DFT results

Li$_2$MnZrF$_8$ (I$\bar{4}$, tetragonal) was studied in PBE+U, where its largest local spin magnetic moment μ$_{spin}$ equals 4.700 μ_B. Within PBE+U, Li$_2$NiGaF$_7$ (Ima2, orthorhombic) is found to have a largest local spin magnetic moment μ$_{spin}$ of 1.840 μ_B. Within TPSS, WFeCu2Sb2 (P4mm) is found to have a largest local spin magnetic moment μ$_{spin}$ of 1.876 μ_B. Within GGA-PBEsol, ZnNi3O4 (R-3m) (+2% biaxial strain in the (0001) plane, other dimensions held) is found to have a largest local spin magnetic moment μ$_{spin}$ of 1.303 μ_B, an E(ε) − E(0) of 9.576 meV per atom and an average in-plane normal stress (+ tensile, − compressive) of 8.605 GPa. Within rev-vdW-DF2, LiCrS$_2$ (P$\bar{3}$m1, trigonal) is found to have a largest local spin magnetic moment μ$_{spin}$ of 2.868 μ_B. In the lab, it shows an ordered moment of 2.26 μB (for Cr, powder neutron diffraction). layered LiCrO2 (R-3m) was studied in GGA-PBE (remark: not the ground state), where its largest local spin magnetic moment μ$_{spin}$ equals 3.054 μ_B. In experiments on LiCrO2 (R-3m), the ordered moment is 2.68 μB (for Cr, give or take 0.13). NaMn$_7$O$_7$F (P3m1, trigonal) (uniaxial strain ε = +1.6% along [0001]) was studied in GGA-PBE (remark: not the ground state), where its largest local spin magnetic moment μ$_{spin}$ equals 4.004 μ_B, its E(ε) − E(0) equals 0.572 meV per atom and its uniaxial stress (+ tensile, − compressive) equals 0.916 GPa. Within PBEsol+U, a 2D form of Cr$_2$I$_2$ClBr$_3$ (ε$_{biax}$ = +1% in plane) is found to have a largest local spin magnetic moment μ$_{spin}$ of 3.209 μ_B. bracewellite (HCrO$_2$) was studied in DFT-LDA, where its largest local spin magnetic moment μ$_{spin}$ equals 2.933 μ_B. Within HSE, CuCr2O3 (C2/m) is found to have a largest local spin magnetic moment μ$_{spin}$ of 3.617 μ_B. Within r²SCAN, NiWO$_3$F$_2$ (Cmcm, orthorhombic) is found to have a largest local spin magnetic moment μ$_{spin}$ of 1.760 μ_B. Within AM05, BeCo$_2$O$_3$ (Imm2, orthorhombic) (biaxially strained by -2% in the (001) plane) is found to have a largest local spin magnetic moment μ$_{spin}$ of 2.135 μ_B. V2Te3 (R-3) (on the lattice of Cr2Te3) was studied in HSE, where its largest local spin magnetic moment μ$_{spin}$ equals 2.441 μ_B. CrSb$_2$F$_{12}$ (P$\bar{1}$, triclinic) was studied in rev-vdW-DF2, where its largest local spin magnetic moment μ$_{spin}$ equals 3.250 μ_B. Within LDA+U, a sheet of FeCl3 is found to have a largest local spin magnetic moment μ$_{spin}$ of 4.055 μ_B. NiWO4 (P2/c) (-3.6% uniaxial strain along [001], other dimensions held) was studied in mBJ, where its largest local spin magnetic moment μ$_{spin}$ equals 1.781 μ_B. When NiWO4 (P2/c) is measured, the ordered moment is 2.25 μB (for Ni, by neutron diffraction, on a single crystal).